Simulation summary

Formula  Space group  System  Method  Result  measured
Mg$_{2}$Zn$_{2}$SeTe$_{3}$  Pmm2  -  GGA-PBE  lattice constant a 4.385 angstrom; b-axis lattice constant 8.824 angstrom; unit-cell parameter c 6.241 angstrom; ρ$_{calc}$ 4.408 g/cm³; average nearest-neighbor distance ⟨d$_{NN}$⟩ 2.631 angstrom; min. Se–1NN distance 2.576 angstrom  -
scandium manganese germanide (ScMn$_{6}$Ge$_{6}$)  P6/mmm  -  GGA-PBE  lattice constant a 5.124 angstrom; unit-cell parameter c 8.100 angstrom; ρ$_{calc}$ 7.307 g/cm³; average nearest-neighbor distance ⟨d$_{NN}$⟩ 2.540 angstrom; min. Ge–1NN distance 2.503 angstrom; longest center-to-vertex distance in the Ge coordination polyhedron 2.743 angstrom  a = 5.161, c = 8.076 Å (diffraction)
CuBiNCl  R3m  -  rev-vdW-DF2  lattice constant a 3.535 angstrom; unit-cell parameter c 19.57 angstrom; ρ$_{calc}$ 7.573 g/cm³; average nearest-neighbor distance ⟨d$_{NN}$⟩ 2.368 angstrom  -
potassium lithium gold oxide (KLi$_{2}$AuO$_{2}$)  Imm2  -  GGA-PBE  lattice constant a 3.930 angstrom; b-axis lattice constant 4.201 angstrom; unit-cell parameter c 11.65 angstrom; ρ$_{calc}$ 4.869 g/cm³; average nearest-neighbor distance ⟨d$_{NN}$⟩ 2.078 angstrom  -
YCoSn$_{4}$ intermetallic  Cmmm  -  GGA-PBE  lattice constant a 4.386 angstrom; b-axis lattice constant 29.02 angstrom; unit-cell parameter c 4.407 angstrom  -
L12 TaCo$_{3}$  -  4.5 GPa  GGA-PBEsol  lattice constant a 3.569 angstrom; ρ$_{calc}$ 13.07 g/cm³; average nearest-neighbor distance ⟨d$_{NN}$⟩ 2.523 angstrom; min. Co–1NN distance 2.523 angstrom; longest center-to-vertex distance in the Co coordination polyhedron 2.523 angstrom; ΔV/V$_{0}$ -1.578 %  TaCo3 (Pm-3m) at ambient pressure: a = 3.647 Å (295 K); TaCo3 (α, Cu3Au type, Pm-3m) at ambient pressure: density = 12.25 g/cm³ (X-ray density, metastable phase, X-ray diffraction)
BiSbTe3  R3m  -0.75% uniaxial strain along [11-20]  PBE+D3(BJ)  lattice constant a 4.328 angstrom; unit-cell parameter c 30.13 angstrom; ρ$_{calc}$ 7.306 g/cm³; average nearest-neighbor distance ⟨d$_{NN}$⟩ 3.060 angstrom; min. Sb–1NN distance 3.009 angstrom; longest center-to-vertex distance in the Sb coordination polyhedron 3.160 angstrom  -
InGaSe2  P-3m1  -1.2% biaxial strain in the (0001) plane  PBE+D3(BJ)  lattice constant a 3.847 angstrom; unit-cell parameter c 16.52 angstrom; ρ$_{calc}$ 5.372 g/cm³; average nearest-neighbor distance ⟨d$_{NN}$⟩ 2.561 angstrom; min. Ga–1NN distance 2.503 angstrom; longest center-to-vertex distance in the Ga coordination polyhedron 2.620 angstrom  -
scandium tantalum niobium selenide (Sc$_{2}$TaNbSe$_{6}$)  R3  2 GPa  GGA-PBE  lattice constant a 6.255 angstrom; unit-cell parameter c 19.36 angstrom; ρ$_{calc}$ 6.361 g/cm³; average nearest-neighbor distance ⟨d$_{NN}$⟩ 2.641 angstrom; min. Sc–1NN distance 2.644 angstrom; longest center-to-vertex distance in the Sc coordination polyhedron 2.669 angstrom  -
ordered Mg$_{0.75}$Zn$_{0.25}$O  C2/m  (001)-plane biaxial strain: +1.5%  GGA-PBE  lattice constant a 10.16 angstrom; b-axis lattice constant 3.068 angstrom; unit-cell parameter c 5.189 angstrom; ρ$_{calc}$ 4.229 g/cm³; average nearest-neighbor distance ⟨d$_{NN}$⟩ 2.110 angstrom; min. Mg–1NN distance 2.100 angstrom  -
LiCdPO$_{4}$  I$\bar{4}$  -  GGA-PBE  lattice constant a 5.034 angstrom; unit-cell parameter c 7.606 angstrom; ρ$_{calc}$ 3.692 g/cm³; average nearest-neighbor distance ⟨d$_{NN}$⟩ 1.718 angstrom; min. Cd–1NN distance 2.228 angstrom; longest center-to-vertex distance in the Cd coordination polyhedron 2.228 angstrom  -
Zn$_{2}$SnGeO$_{6}$  R3  -  GGA-PBEsol  lattice constant a 5.161 angstrom; unit-cell parameter c 13.58 angstrom; ρ$_{calc}$ 6.649 g/cm³; average nearest-neighbor distance ⟨d$_{NN}$⟩ 1.944 angstrom  -
barium manganese aluminum fluoride (Ba$_{2}$MnAlF$_{9}$)  P2$_{1}$  -  PBE+U  lattice constant a 5.783 angstrom; b-axis lattice constant 7.497 angstrom; unit-cell parameter c 9.155 angstrom; angle β between the conventional lattice vectors a and c 91.60 degrees  -
WMoSe2Te2  P3m1  -  PBE+D3(BJ)  lattice constant a 3.387 angstrom; unit-cell parameter c 13.20 angstrom; ρ$_{calc}$ 8.773 g/cm³; average nearest-neighbor distance ⟨d$_{NN}$⟩ 2.600 angstrom; min. Mo–1NN distance 2.539 angstrom; longest center-to-vertex distance in the Mo coordination polyhedron 2.711 angstrom  -
In3NAs2  Imm2  -  GGA-PBEsol  lattice constant a 4.020 angstrom; b-axis lattice constant 12.22 angstrom; unit-cell parameter c 5.650 angstrom; ρ$_{calc}$ 6.080 g/cm³; average nearest-neighbor distance ⟨d$_{NN}$⟩ 2.325 angstrom; min. As–1NN distance 2.598 angstrom  -
ordered MoS$_{0.25}$Se$_{1.75}$  P3m1  (0001)-plane biaxial strain: -2.4%  PBE+D3(BJ)  lattice constant a 3.183 angstrom; unit-cell parameter c 25.54 angstrom; ρ$_{calc}$ 7.178 g/cm³; average nearest-neighbor distance ⟨d$_{NN}$⟩ 2.493 angstrom; min. Se–1NN distance 2.510 angstrom; longest center-to-vertex distance in the Se coordination polyhedron 2.519 angstrom  -
magnesium nickel silver germanide (MgNi$_{2}$AgGe$_{2}$)  Pmn2$_{1}$  -  GGA-PBE  lattice constant a 4.048 angstrom; b-axis lattice constant 6.637 angstrom; unit-cell parameter c 6.852 angstrom; ρ$_{calc}$ 7.123 g/cm³; average nearest-neighbor distance ⟨d$_{NN}$⟩ 2.514 angstrom; min. Ag–1NN distance 2.766 angstrom  -
NaTiSSe  Pmm2  (001)-plane biaxial strain: +2%  DFT-LDA  lattice constant a 3.953 angstrom; b-axis lattice constant 3.999 angstrom; unit-cell parameter c 6.347 angstrom; ρ$_{calc}$ 3.010 g/cm³; average nearest-neighbor distance ⟨d$_{NN}$⟩ 2.434 angstrom; min. Na–1NN distance 2.684 angstrom  -
cubic BaZrO3  Pm-3m  +0.5% uniaxial strain along [111]  GGA-PBE  lattice constant a 4.239 angstrom; ρ$_{calc}$ 6.027 g/cm³; average nearest-neighbor distance ⟨d$_{NN}$⟩ 2.294 angstrom; min. Ba–1NN distance 2.991 angstrom; longest center-to-vertex distance in the Ba coordination polyhedron 3.004 angstrom; average lateral strain -0.130 %  unstrained BaZrO3 (Pm-3m): a = 4.19 Å, density = 6.26 g/cm³ (pycnometry)
FePtNi$_{4}$ intermetallic  P3m1  (0001)-plane biaxial strain: -0.5%  GGA-PBEsol  lattice constant a 2.548 angstrom; unit-cell parameter c 12.28 angstrom; ρ$_{calc}$ 11.68 g/cm³; average nearest-neighbor distance ⟨d$_{NN}$⟩ 2.461 angstrom; min. Ni–1NN distance 2.434 angstrom; longest center-to-vertex distance in the Ni coordination polyhedron 2.672 angstrom  -
tantalum hafnium niobium silicide (TaHf$_{2}$NbSi$_{4}$)  Pmmm  -  GGA-PBEsol  lattice constant a 3.673 angstrom; b-axis lattice constant 4.656 angstrom; unit-cell parameter c 7.574 angstrom; ρ$_{calc}$ 9.526 g/cm³; average nearest-neighbor distance ⟨d$_{NN}$⟩ 2.620 angstrom  -
cubic perovskite BaTiO$_{3}$  -  (111)-plane biaxial strain: +2.4%  GGA-PBE  lattice constant a 4.079 angstrom; ρ$_{calc}$ 5.711 g/cm³; average nearest-neighbor distance ⟨d$_{NN}$⟩ 2.202 angstrom; min. Ba–1NN distance 2.850 angstrom; longest center-to-vertex distance in the Ba coordination polyhedron 2.918 angstrom; ε$_{⊥}$ (normal to the (111) plane) -1.156 %  unstrained BaTiO3 (cubic, Pm-3m): a = 4.009 Å (cubic phase, stable above 130 C), density = 6.017 g/cm³ (above 393 K)
zirconium tantalum carbide (ZrTaC$_{2}$)  R$\bar{3}$m  uniaxially strained by -1.2% along [0001]  GGA-PBEsol  lattice constant a 3.217 angstrom; unit-cell parameter c 15.61 angstrom; ρ$_{calc}$ 10.54 g/cm³; average nearest-neighbor distance ⟨d$_{NN}$⟩ 2.249 angstrom; min. Zr–1NN distance 2.309 angstrom; longest center-to-vertex distance in the Zr coordination polyhedron 2.309 angstrom  -
strontium cobalt arsenide (SrCo$_{6}$As$_{4}$)  P$\bar{6}$m2  -  GGA-PBE  lattice constant a 6.874 angstrom; unit-cell parameter c 3.702 angstrom  -
cadmium mercury zinc selenide (Cd$_{3}$HgZn$_{2}$Se$_{6}$)  P3m1  (0001)-plane biaxial strain: -0.75%  GGA-PBE  lattice constant a 4.231 angstrom; unit-cell parameter c 21.24 angstrom; ρ$_{calc}$ 5.761 g/cm³; average nearest-neighbor distance ⟨d$_{NN}$⟩ 2.578 angstrom; min. Hg–1NN distance 2.674 angstrom; longest center-to-vertex distance in the Hg coordination polyhedron 2.688 angstrom  -
lead tin selenide (PbSn$_{4}$Se$_{5}$)  I4/mmm  -  GGA-PBEsol  lattice constant a 4.226 angstrom; unit-cell parameter c 29.90 angstrom; ρ$_{calc}$ 6.697 g/cm³; average nearest-neighbor distance ⟨d$_{NN}$⟩ 2.964 angstrom; min. Sn–1NN distance 2.949 angstrom; longest center-to-vertex distance in the Sn coordination polyhedron 3.004 angstrom  -
SnSi3CGe3  Amm2  -2% uniaxial strain along [010]  GGA-PBEsol  lattice constant a 3.670 angstrom; b-axis lattice constant 8.054 angstrom; unit-cell parameter c 9.903 angstrom; ρ$_{calc}$ 4.911 g/cm³; average nearest-neighbor distance ⟨d$_{NN}$⟩ 2.222 angstrom; min. Ge–1NN distance 2.391 angstrom  -
gadolinium yttrium telluride (GdYTe$_{2}$)  P$\bar{6}$m2  (11$\bar{2}$0)-plane biaxial strain: -1.2%  GGA-PBEsol  lattice constant a 4.035 angstrom; unit-cell parameter c 7.960 angstrom; ρ$_{calc}$ 7.332 g/cm³; average nearest-neighbor distance ⟨d$_{NN}$⟩ 3.062 angstrom; min. Te–1NN distance 3.055 angstrom; longest center-to-vertex distance in the Te coordination polyhedron 3.091 angstrom  -
cadmium zinc telluride (Cd$_{2}$ZnTe$_{3}$)  Cm  Imm2 site ordering  GGA-PBEsol  lattice constant a 7.781 angstrom; b-axis lattice constant 13.45 angstrom; unit-cell parameter c 4.472 angstrom; ρ$_{calc}$ 5.834 g/cm³; average nearest-neighbor distance ⟨d$_{NN}$⟩ 2.689 angstrom  -
yttrium scandium nitride (YSc$_{2}$N$_{3}$)  C2/m  -  GGA-PBE  lattice constant a 5.699 angstrom; b-axis lattice constant 9.875 angstrom; unit-cell parameter c 5.693 angstrom; ρ$_{calc}$ 4.856 g/cm³; average nearest-neighbor distance ⟨d$_{NN}$⟩ 2.287 angstrom; angle β between the conventional lattice vectors a and c 109.5 degrees  -
NbAg intermetallic  P4/nmm  (001)-plane biaxial strain: -0.5%  r²SCAN  lattice constant a 3.405 angstrom; unit-cell parameter c 6.150 angstrom; ρ$_{calc}$ 9.351 g/cm³; average nearest-neighbor distance ⟨d$_{NN}$⟩ 2.784 angstrom; min. Ag–1NN distance 2.807 angstrom; longest center-to-vertex distance in the Ag coordination polyhedron 3.405 angstrom  -
PbZnS2  Cm  -0.75% biaxial strain in the (010) plane  GGA-PBEsol  lattice constant a 12.77 angstrom; b-axis lattice constant 3.755 angstrom; unit-cell parameter c 3.973 angstrom; ρ$_{calc}$ 5.880 g/cm³; average nearest-neighbor distance ⟨d$_{NN}$⟩ 2.405 angstrom; min. Zn–1NN distance 2.234 angstrom  -